Q: What does PET-OMat-S (machine-learned potential) give for CoNiB [Fdd2, #43]?
A: The bulk modulus is 224 GPa.

Task: estimate the vdW-DF-cx result for Hf6TiN7 [R-3m, #166].
Answer: density of states within about 0.4 eV of the Fermi level 0.319 states/eV per atom

Task: estimate the WC result for the (100) surface plane of Hf2In5 [P4/mbm, #127] (film thickness 10.2 Å).
Answer: density of states within about 0.2 eV of the Fermi level 0.733 states/eV per atom

Q: What does PET-OMAD-S (machine-learned potential) give for the (010) surface plane of In2Au2Sn [P21/m, #11] (film thickness 7.1 Å)?
A: The surface energy is 0.69 J/m².

Task: estimate the DFT-PBEsol result for a W atom occupying a Pd lattice site (W_Pd) in δ-Pd2Al3 [P-3m1, #164] (1 out of 18).
Answer: density of states within about 0.4 eV of the Fermi level 0.325 states/eV per atom

Task: estimate the DFT-r2SCAN result for a neutral Ge self-interstitial (Ge_i) in ZrGe (zirconium monogermanide) [Cmcm, #63] (simulation box of 24 atoms).
Answer: density of states within about 0.4 eV of the Fermi level 0.362 states/eV per atom

Task: estimate the DFT-HSE06 result for hexagonal tantalum heminitride [P-31m, #162] (remark: doubtful: it includes the strain energy of another functional's geometry).
Answer: energy of formation -1.04 eV per atom
In the lab, it shows a formation enthalpy of -270.7 kJ/mol (298.15 K, combustion bomb calorimetry).

Task: estimate the r2SCAN+rVV10 result for the (110) surface of Sc3BC3 [P4/mmm] (9.3 Å film).
Answer: work function 3.78 eV

Q: What does DFT-HSE06 give for a Ga atom occupying a Si lattice site (Ga_Si) in β-potassium silyl (1 out of 8)?
A: The calculated widest gap near the Fermi level is 1.349 eV, the calculated gap between filled and empty levels is 1.349 eV, the net spin moment of the cell is 1 μB and the largest spin moment on one atom is 0.045 μB.

Q: What does DFT-HSE06 give for a neutral Cd self-interstitial (Cd_i) in TlCdSb [Pnma, #62] (pure-element reservoirs, 24-atom supercell) (remark: doubtful: it includes the strain energy of another functional's geometry)?
A: The defect formation energy is 1.75 eV.

Task: estimate the HISS result for a neutral missing Mn atom (v_Mn) in a sheet of MnS2 (manganese disulphide) (simulation box of 36 atoms) (remark: doubtful).
Answer: calculated widest gap near the Fermi level 0.331 eV

Q: What does DFT-HSE06 give for a (001) film of Ca2CdO3 (about 10 Å thick ({110} on the underlying cubic axes), with Sr for the outermost Ca)?
A: The electron affinity is 1.11 eV.

Q: What does optB88-vdW give for a neutral Al antisite on the Mg site (Al_Mg) in MgPtAl5 [P4/mmm, #123] (simulation box of 28 atoms)?
A: The density of states within about 0.4 eV of the Fermi level is 0.346 states/eV per atom.

Task: estimate the DFT-HSE06 result for the (001) surface plane of orthorhombic strontium tin oxide [Pnma, #62] (film thickness 11.4 Å).
Answer: ionization potential 6.97 eV
Experimentally, SrSnO3 (Pnma) has an ionisation energy of 7.923 eV (film, 11 nm, in situ UPS).

Task: estimate the DFT-PBEsol result for the (10-11) surface of Sc4HfN4 [R-3m] (8.2 Å film).
Answer: work function 3.49 eV

Task: estimate the HISS result for Sc6NiZn5 [Cmmm, #65].
Answer: density of states within about 0.4 eV of the Fermi level 0.455 states/eV per atom